Within LDA, tetragonal Bi$_2$VSbO$_8$ (I$\bar{4}$) is found to have an E$_f$ of -1.96 eV atom⁻¹.

Mg4SnSiO8 (I-4) was studied in PBEsol (remark: without LO-TO splitting), where its ω$_{max}$(Γ) equals 853 cm^-1.

Within HSE06, rhombohedral CdIn$_4$Sb$_4$S (R3m) is found to have a volume of 33.3 Å³ per atom.

rhombohedral AlZn$_3$ (R$\bar{3}$m) was studied in PBEsol, where its volume equals 14.8 Å³ per atom.

hexagonal ZrNiCuAl (P6$_3$mc) was studied in r²SCAN, where its theoretical band gap equals 0.00 eV.

Within LDA, ε-indium monoselenide (+1% uniaxial strain along [11-20]) is found to have a lowest ω$_{opt}$(Γ) (< 0 if imaginary) of 18.07 cm^-1.

triclinic ordered Cs$_{1.5}$Rb$_{0.5}$PdTe$_{1.5}$Se$_{0.5}$ (P1) was studied in vdW-DF3-opt2, where its volume equals 35.6 Å³ per atom.

TaVCr4Ga2 (I4/mmm) was studied in PBEsol+DMFT, where its maximum dynamically screened moment of a d shell in the paramagnetic state equals 1.341 μ_B, its largest instantaneous d-shell magnetic moment equals 2.411 μ_B and its quasiparticle mass enhancement factor m*/m$_b$ equals 2.571.

tetragonal IrCo$_2$GeSi$_2$ (P4mm) was studied in LDA+SOC, where its DOS within ~0.2 eV of E$_F$ equals 0.679 states/eV per atom.

Within HSE06, ZnSnF6 (R-3) (+1.5% biaxial strain in the (0001) plane) is found to have a theoretical direct gap E$_g$,dir of 6.342 eV.

Within HSE12s, rhombohedral Sb$_3$GaS$_3$Se$_3$ (R3) (on the lattice of In3GaS3Se3) is found to have a theoretical direct gap E$_g$,dir of 1.626 eV.

monoclinic LiNiO$_2$ (lithium nickelate) (P2$_1$/c) was studied in r²SCAN, where its average bond length from Li to its 6 closest atoms equals 2.108 Å.

orthorhombic ordered Sc$_{0.25}$Ga$_{0.25}$Al$_{0.5}$N (Pmm2) was studied in GAM, where its lowest ω$_{opt}$(Γ) (< 0 if imaginary) equals 155.7 cm^-1, its mean electronic dielectric constant ε$_∞$ equals 5.479 and its static refractive index n(0) averaged over directions equals 2.341.

rhombohedral V$_3$FeO$_6$ (R3) was studied in BEEF-vdW, where its volume equals 10.2 Å³ per atom.

orthorhombic V$_4$ReMo$_3$ (Fmmm) was studied in r²SCAN, where its ρ equals 9.863 g cm⁻³, its mean NN distance equals 2.607 Å, its a-axis lattice constant equals 6.125 Å, its lattice parameter b equals 8.440 Å, its c lattice constant equals 8.830 Å and its average distance from the Re site to its 8 nearest neighbors equals 2.647 Å.

Within PBEsol, orthorhombic In$_2$Ga$_3$AlP$_6$ (Pmm2) (remark: doubtful) is found to have a mean electronic dielectric constant ε$_∞$ of 10.51, an average lattice thermal conductivity at 300 K of 29.71 W/m-K, an average lattice thermal conductivity of the isotopically pure crystal at 300 K of 30.19 W/m-K and a static refractive index n(0) averaged over directions of 3.242.

cubic TiCr$_2$ (Fd$\bar{3}$m) (+3.38% shear strain between [001] and [110]) was studied in PET-OMat-S (machine-learned potential), where its ΔE vs. the undeformed cell equals 3.288 meV/atom and its shear stress τ equals 2.397 GPa.

Within SevenNet-l3i5 (machine-learned potential), tetragonal Au$_4$Ag$_3$ (I4/mmm) is found to have a K$_0$ of 117 GPa.

orthorhombic Ir$_6$Zn$_3$ZrAl$_2$ (Immm) (-1.5% biaxial strain in the (100) plane) was studied in PBEsol, where its lowest ω$_{opt}$(Γ) (< 0 if imaginary) equals 79.00 cm^-1.

In experiments on VPd3 (I4/mmm), the longitudinal speed of sound is 5.14 km/s (by ultrasonic measurement, on a polycrystal) and the transverse speed of sound is 2.664 km/s (polycrystal, ultrasonic). VPd3 (Pm-3m) was studied in SevenNet-l3i5 (machine-learned potential), where its longitudinal sound velocity v$_l$ (polycrystalline) equals 5.085 km/s, its transverse elastic wave velocity in the polycrystal equals 2.533 km/s and its Debye temperature (elastic) equals 343.8 K.

Cd2HgSTe2 (Cm) was studied in Stillinger-Weber (force field), where its G$_{VRH}$ equals 21.49 GPa, its Young's modulus (Voigt–Reuss–Hill average) equals 56.02 GPa, its Poisson's ratio (Voigt–Reuss–Hill average) equals 0.303, its longitudinal sound velocity v$_l$ (polycrystalline) equals 3.436 km/s, its transverse elastic wave velocity in the polycrystal equals 1.826 km/s and its Debye temperature (elastic) equals 194.2 K.

BaCu2As2 (P4/nmm) (on the lattice of BaCu2Sb2) was studied in AM05, where its DOS within ~0.2 eV of E$_F$ equals 0.419 states/eV per atom.

monoclinic MgSb$_2$F$_8$ (C2/m) was studied in optB86b-vdW, where its volume equals 14.1 Å³ per atom.

IrRhCdAl (F-43m) was studied in PBEsol, where its C$_{44}$ equals 86.97 GPa, its Poisson's ratio (Voigt–Reuss–Hill average) equals 0.338, its longitudinal sound velocity v$_l$ (polycrystalline) equals 4.991 km/s, its transverse elastic wave velocity in the polycrystal equals 2.468 km/s and its Debye temperature (elastic) equals 336.1 K.